First-principles data

Within HSE06, GdPtSi(100) (space group I4₁md) (8.2 Å thick film) is found to have a density of states within about 0.2 eV of the Fermi level of 0.501 states/eV per atom, a spin polarisation near the Fermi level of 8.95 % and a largest spin moment on one atom of 7.162 μB. Cr₂KO₈RbSr (space group R3m) was studied in PET-OMAD-S (machine-learned potential) (remark: doubtful: the cell and its end members may not have kept one structure), where its energy of mixing from K2SrCr2O8 and Rb2SrCr2O8 in the R-3m structure equals 2.367 meV/atom. Within WC, a two-dimensional (2D) nanosheet of germanium selenide (space group R3̄m) (thickness 1 layer) (remark: doubtful) is found to have an ionization potential of 5.7 eV. In experiments on GeSe (orthorhombic (GeS-type, Pnma)), the ionisation energy is 5.47 eV (photoemission). Within r²SCAN, an Ir_Co center in Ba₂CoNZn (space group P4/mmm) (1 out of 6) is found to have a substitution energy of -1.0 eV. Within vdW-DF3-opt2, La₂N₂Pt (space group Fmmm) is found to have a density of states within about 0.4 eV of the Fermi level of 0.192 states/eV per atom. Within PBEsol, a neutral Va_Pt center (next to 4 Fe, 6 Ni and 2 Pt) in Fe₂Ni₃Pt₃ (space group F222) (32 atoms per supercell) (remark: doubtful: it relaxed to a cell whose proportions differ from the given one's by over 8%) is found to have a density of states within about 0.4 eV of the Fermi level of 0.916 states/eV per atom, a spin polarisation near the Fermi level of -49.24 %, a net spin moment of the cell of 37.03 μB and a largest spin moment on one atom of 3.123 μB. The (11-20) surface of 4H-Ag (space group P63/mmc) (7.2 Å film) was studied in SCAN+rVV10 (remark: doubtful), where its density of states within about 0.2 eV of the Fermi level equals 0.195 states/eV per atom. W substituting for Mg in orthorhombic MgGeN2 (space group Pna21) (1 in 8) was studied in PBEsol0 (remark: doubtful: differences from other cells or methods may come from unequal k-meshes, smearings or other settings), where its largest spin moment on one atom equals 0.863 μB. A neutral Va_Cu center (site 2 of 2) in Cu₄In₃O₈Sc (space group P2/m) (relative to the pure elements, supercell of 32 atoms) was studied in SevenNet-0 (machine-learned potential), where its formation energy equals 0.9 eV. Within PBEsol, ε-tetramanganese nitride (remark: doubtful) is found to have a volume of 10 Å³/atom. As measured, it has a volume of 11.57 Å³/atom (diffraction). Within HSE06, Al₃NbRh₂(110) (space group P4/mmm) (6.2 Å thick film) is found to have a calculated band gap of 0.0 eV. Within PBEsol, AgIrMo₂Ru₁₀W₂ (space group Imm2) is found to have a density of states within about 0.4 eV of the Fermi level of 0.750 states/eV per atom, a shear modulus (Hill average) of 179.9 GPa, a Young's modulus (Hill average) of 454.6 GPa, a highest zone-centre vibration of the computed cell of 255.9 cm⁻¹, an energy of mixing from WMoRu5Ag and WMoRu5Ir in the Amm2 structure of -10.64 meV/atom and a Poisson's ratio (Hill average) of 0.263. Within HSE06, Cu₂GaY₂(100) (space group C2/c) (9.1 Å thick film) (remark: doubtful: it includes the strain energy of another functional's geometry) is found to have a surface energy of 1.2 J/m2. Within BEEF-vdW, a Nb_Mo center (site 2 of 4) in Mo₇Ti (space group P4/mmm) (1 out of 28) is found to have a substitution energy of -0.1 eV. S₂SeY₂(010) (space group Immm) (10.7 Å thick film) was studied in HSEsol, where its calculated band gap equals 2.9 eV. Se₂Y₃ (space group R3̄c) was studied in HSE06, where its density of states within about 0.2 eV of the Fermi level equals 0.628 states/eV per atom.